lithium bismuthide (P63/mmc, #194), uniaxial strain ε = +0.8% along [11-20] by vdW-DF-C09 => calculated band-gap energy 0.42 eV [experimental value: unstrained Li3Bi (Fm-3m): band gap = 0.7 eV (thermal gap)]
NaO3Br (P213), on the lattice of NaO3Cl by PBE0@PBE => calculated band-gap energy 6.86 eV [experimental value: unstrained NaO3Br (P213): optical gap = 4.85 eV (single crystal, fundamental absorption, indirect transitions, optical absorption)]
VNbCB (R3m, #160), uniaxial strain ε = +3% along [0001] by PET-MAD-S 1.6 (machine-learned potential) => energy relative to the unstrained structure 11.35 meV per atom, σ (uniaxial, tension positive) 11.47 GPa
FeTaSe4, sheet by PBE => E_vac − E_F 4.73 eV
ordered Ga1.5Al0.5O3 (Cm, #8), +3% shear, axes [100] and [010] by SevenNet-0 (machine-learned potential) => energy relative to the unstrained structure 2.613 meV per atom, shear stress σ_s 2.649 GPa
In2MnFeO6 (P-6m2, #187) by PET-OMat-S (machine-learned potential) => elastic tensor component C44 80.85 GPa, ν_VRH 0.330, v_L (polycrystal) 6.397 km s⁻¹, transverse elastic wave velocity in the polycrystal 3.225 km s⁻¹, Debye temperature from elastic constants 467.2 K
Ni3Ag3Sn2 (P4mm, #99), at 4 GPa by PBEsol => ΔV/V -2.788 %
Al2NP (P3m1, #156), at 5 GPa by PBE => a 3.451 Å, c-axis length 11.38 Å, ρ 2.800 g cm⁻³, mean NN distance 2.035 Å, shortest bond length from N to its first coordination sphere 1.871 Å, longest N bond length in the first coordination shell 2.044 Å
RbKBrI (P4/mmm, #123), +1.2% (001) biaxial strain by GW (G₀W₀@PBE) => calculated minimum direct band gap 6.194 eV
FePd3B2 (Fmm2) by LDA (remark: not the ground state; doubtful: it includes the strain energy of another functional's geometry) => ΔE_f -0.07 eV atom⁻¹
CuAl4 (Ccce) by PBE (remark: doubtful: the k-mesh, or the interpolation on it, may be too coarse) => electronic DOS in a window of about ±0.2 eV centered on the Fermi energy 0.333 states/eV per atom
InAlPAs (R3m, #160) by PBEsol => average volume per atom 24.0 Å^3/atom
rock-salt BaS (Fm-3m), -2% uniaxial strain along [001] by PBEsol => average volume per atom 31.4 Å^3/atom [experimental value: unstrained BaS (Fm-3m): volume = 32.58 Å³/atom (diffraction)]
ordered Sc0.5In0.5N (P3m1, #156), -1% (0001) biaxial strain by r2SCAN => lowest ω_opt(Γ) (< 0 if imaginary) 121.9 cm⁻¹, mean clamped-ion dielectric constant 6.236
BeZn3S4 (P3m1, #156), +2% (11-20) biaxial strain by PBEsol => electron effective mass m* 0.20 m_e
PtNi (R-3m, #166) by BLYP => electronic DOS in a window of about ±0.2 eV centered on the Fermi energy 1.410 states/eV per atom, mean Fermi speed 3.415 10⁵ m/s, spin polarisation of the electronic states near the Fermi level -65.90 %, largest atomic spin magnetic moment 0.762 μ_B [experimental value: Ni0.5Pt0.5 (alloy, Fm-3m): ordered moment = 0.28 μB (for Ni, magnetic diffuse neutron scattering)]
Y3Al2InN6 (P31m, #157) by PBEsol (remark: without LO-TO splitting) => highest phonon wavenumber at q = 0 (without LO–TO splitting) 682 cm⁻¹
NbPtS4 (P2/m, #10), with the lattice vectors of VPtS4 by PBE+rVV10L => calculated band-gap energy 0.00 eV
ZrHfMoSi6 (P2, #3) by rev-vdW-DF2 (remark: doubtful: it includes the strain energy of another functional's geometry) => ΔE_f -0.48 eV atom⁻¹
zinc aluminate spinel (Fd-3m, #227), +2.4% (001) biaxial strain by LDA (remark: doubtful) => directionally averaged hole effective mass (harmonic mean) 1.299 m_e
Zr2S2SeTe, sheet, with the lattice vectors of Mo2S2SeTe by r2SCAN => calculated band-gap energy 0.00 eV
TaRhCo2 (P4/mmm, #123), +1.5% (100) biaxial strain by PBE (remark: without LO-TO splitting) => highest phonon wavenumber at q = 0 (without LO–TO splitting) 238 cm⁻¹
GaTe, sheet, +4% uniaxial strain in its plane, at right angles to a shortest lattice vector by PBEsol => a 4.076 Å, b-axis lattice constant 24.29 Å, mean NN distance 2.553 Å, z_max − z_min of the atomic positions 5.295 Å, shortest bond length from Ga to its first coordination sphere 2.414 Å, longest Ga bond length in the first coordination shell 2.707 Å
TiNbAlC (P-3m1, #164), uniaxial strain ε = +2.4% along [0001] by r2SCAN => average volume per atom 14.4 Å^3/atom
BaSrMgTeO6 (F-43m, #216) by PBEsol => average volume per atom 12.9 Å^3/atom
InAgTe2 (P-421m, #113), +3% (100) biaxial strain by MACE-MPA-0 (machine-learned potential) => energy relative to the unstrained structure 6.546 meV per atom, average of the two in-plane principal stresses (tension taken as positive) 1.133 GPa
B6N5As (Cm, #8) by GFN1-xTB (tight binding) => average volume per atom 7.2 Å^3/atom
TaNb2MoCo8 (R3m, #160), +2% (0001) biaxial strain by PBE => electronic DOS in a window of about ±0.4 eV centered on the Fermi energy 1.507 states/eV per atom, spin polarisation of the electronic states near the Fermi level -9.25 %, largest atomic spin magnetic moment 0.659 μ_B
PbSe, sheet by PBEsol => mean NN distance 2.787 Å, z_max − z_min of the atomic positions 2.825 Å, a 4.323 Å, average nearest-neighbor distance at the 5-coordinate Pb site 3.003 Å
LaAlTa2S8 (Cm), -3% biaxial strain in the (001) plane by PBE => calculated minimum direct band gap 1.010 eV
TiO2 (P42/nmc) by PBE => average volume per atom 10.2 Å^3/atom [experimental value: TiO2 (P42/mnm): volume = 10.39 Å³/atom (300 K, diffraction)]
niobium-tin (Pm-3m, #221) by WC => average volume per atom 18.3 Å^3/atom [experimental value: Nb3Sn (Pm-3n): volume = 18.49 Å³/atom (diffraction)]